First-principles data

At the vdW-DF2 level, epsilon-iron monosilicide shows a stiffness matrix element C33 of 290 GPa, a stiffness matrix element C44 of 132 GPa and a stiffness matrix element C66 of 132 GPa. In the lab, it shows a C44 of 125.2 GPa (single crystal, 300 K). At the B3LYP level, chalcopyrite copper gallium diselenide shows a stiffness matrix element C33 of 83.4 GPa, a stiffness matrix element C44 of 41.6 GPa and a stiffness matrix element C66 of 40.7 GPa.